rhombohedral KSbF$_6$ (space group R-3, No. 148) by r2SCAN => lowest zone-center optical phonon frequency (negative if imaginary) 83.50 cm⁻¹, relative permittivity ε$_r$ (electronic contribution, averaged over directions) 2.011, n$_∞$ (orientational average) 1.418, optical birefringence (extraordinary minus ordinary) 0.012
trigonal Ni-Ir compound NiIr$_2$ (space group P-3m1, No. 164), at the lattice parameters of RuIr$_2$ by PBEsol => magnetic moment per atom 0.15 μB per atom
Ge5SiN8 (space group R-3m) by r2SCAN => effective mass of electrons 0.38 m₀
tetragonal Mg-Y-Sc-Au compound MgYScAu$_2$ (space group I-4m2, No. 119) by HSE06 (remark: without LO-TO splitting) => highest-frequency Γ mode without LO–TO splitting 328 cm⁻¹
rhombohedral In$_2$Al$_2$P$_3$As (space group R3m, No. 160), (0001) biaxial strain, ε = +3% by r2SCAN => strain energy per atom 20.05 meV atom⁻¹, direction-averaged in-plane stress σ$_{ip}$ (positive for tension) 4.328 GPa
Ba2ZrTiO6 (space group Fm-3m) by DD-RSH-CAM => theoretical bandgap energy 4.99 eV; vs experiment: Ba2ZrTiO6 (alloy, Pm-3m): band gap 3.3 eV (diffuse reflectance)
hexagonal Sr-Ir-Ga compound SrIr$_3$Ga$_2$ (space group P6/mmm, No. 191) by optB86b-vdW => enthalpy of formation -0.49 eV/atom
monoclinic LuHTeSe (space group Pm, No. 6) by r2SCAN+D3(BJ) => lowest zone-center optical phonon frequency (negative if imaginary) 40.12 cm⁻¹
trigonal Ni$_2$Ga$_2$Ge (nickel gallium germanide) (space group P-3m1, No. 164) by HSE06 => density of states N(E) averaged over approximately E$_F$ ± 0.2 eV 0.195 states/eV per atom
tetragonal Ti-Pt-Cu compound Ti$_4$PtCu (space group P4/mmm, No. 123), at the lattice parameters of Ti$_4$PtAg by HSE06 => density of states N(E) averaged over approximately E$_F$ ± 0.2 eV 0.495 states/eV per atom
tetragonal Cs$_2$BeO$_2$ (cesium beryllium oxide) (space group I4/mmm, No. 139) by LDA => theoretical bandgap energy 2.83 eV
tetragonal KGaGeS$_4$ (space group I-4, No. 82) by r2SCAN+D3(BJ) (remark: without LO-TO splitting) => highest-frequency Γ mode without LO–TO splitting 399 cm⁻¹
rhombohedral Sn$_2$Ge$_3$S$_2$Se$_3$ (space group R3m, No. 160), -0.75% strain applied along the [0001] axis by r2SCAN => a-axis lattice constant 3.958 Å, lattice constant c 54.09 Å, crystal density 5.135 g cm⁻³, average nearest-neighbour interatomic distance 2.663 Å, distance from tin to the closest atom in its first coordination shell 2.685 Å, first-shell Sn bond distance (max.) 3.367 Å
monoclinic Ba$_4$SnSiSe$_8$ (space group Pm, No. 6) by r2SCAN+rVV10 => effective mass of electrons 0.46 m₀
Hg4SSeTe2 (space group I-42m), +1.2% uniaxial strain along [110] by r2SCAN => lowest zone-center optical phonon frequency (negative if imaginary) 12.75 cm⁻¹
trigonal PdAg$_2$I$_6$ (palladium silver iodide) (space group P-31m, No. 162) by PET-MAD-S 1.6 (machine-learned potential) => compression modulus 39 GPa
rhombohedral S (space group R-3) by HSE06+BSE => E$_b$ (lowest direct exciton) 1.063 eV, lowest bright exciton energy 3.070 eV
SnSc2Te4 (space group R-3m) by r2SCAN+rVV10 => volume per atom 30.7 A^3/atom
Sc3Pt2Zn (space group P4/mmm) by r2SCAN => enthalpy of formation -1.05 eV/atom
tetragonal Sc$_4$Nb$_4$Sn$_3$Ge (scandium niobium tin germanide) (space group I4mm, No. 107) by PET-OMAD-S (machine-learned potential) (remark: doubtful: the cell and its end members may not have kept one structure) => ScNbGe–ScNbSn mixing energy (P4/nmm endmembers as reference) 13.65 meV atom⁻¹
beryllium mercury zinc sulfide BeHgZn2S4 (space group R3m, No. 160) by mBEEF (remark: doubtful: it includes the strain energy of another functional's geometry) => enthalpy of formation -0.70 eV/atom
trigonal CdMg$_5$S$_4$Te$_2$ (space group P3m1, No. 156) by TASK => effective mass of electrons 0.37 m₀
InAl4P3As2 (space group R3m) by LDA => enthalpy of formation -0.49 eV/atom
rhombohedral CsScS$_2$ (cesium scandium sulfide) (space group R-3m, No. 166) by HSE06 => theoretical direct band gap 3.464 eV